Crystal  Symmetry  Case  Theory  Remark  Result  experimental value
AuTlI4  C2/m  -  DFT-PBEsol  -  median optical transition energy E_med 1.701 eV  -
YbMnSb2  P4/nmm, No. 129  spins 90° spiral  DFT-PBEsol  4f moments left out  electronic density of states near the Fermi level (within about 0.4 eV) 0.667 states/eV per atom; largest on-site spin moment 3.078 μB; energy relative to the solution from a ferromagnetic initial guess -31.18 meV per Mn atom  YbMnSb2 (orthorhombic Pnma): ordered moment 3.17 μB (single crystal, for Mn, single-crystal neutron diffraction)
anhydrous phase B (Mg14Si5O24)  -  +1% biaxial strain in the (001) plane  mBJ  -  computed band gap 6.95 eV  -
ordered Sc0.625Ga0.375N  Cmmm, No. 65  -  vdW-DF-cx  doubtful: it includes the strain energy of another functional's geometry  formation energy from the elements -1.58 eV/atom  -
K3InH2F4  C2/m, No. 12  -  PET-MAD-S 1.6 (machine-learned potential)  -  volume 17.7 A^3/atom  -
ordered CdS0.125Se0.875  P3m1, No. 156  -  DFT-HSE06  -  computed smallest direct gap 1.581 eV  -
B2 VRu  -  started as P4/mmm  DFT (LDA)  -  computed band gap 0.00 eV  band gap 0 eV (CsCl type, a metal, no gap)
Rh5Co  P2/m, No. 10  spins parallel  MS-B86bl  -  magnetic moment 0.38 μ_B/atom  -
Mn6BSi2  P-62m, No. 189  no spin  rMS-RPBEl  -  volume 10.2 A^3/atom  -
Ba3ZnAs2O  P4/mmm, No. 123  at 0.5 GPa  GLLB-SC  -  average electron effective mass 0.47 m_0  -
Ga4AlBAs6  P3m1, No. 156  -  DFT-PBEsol  -  computed band gap 0.00 eV  -
Mn2Hf2CSi2  I4/mmm, No. 139  spins alternating (001) planes  AM05  -  magnetic moment 0.00 μ_B/atom  -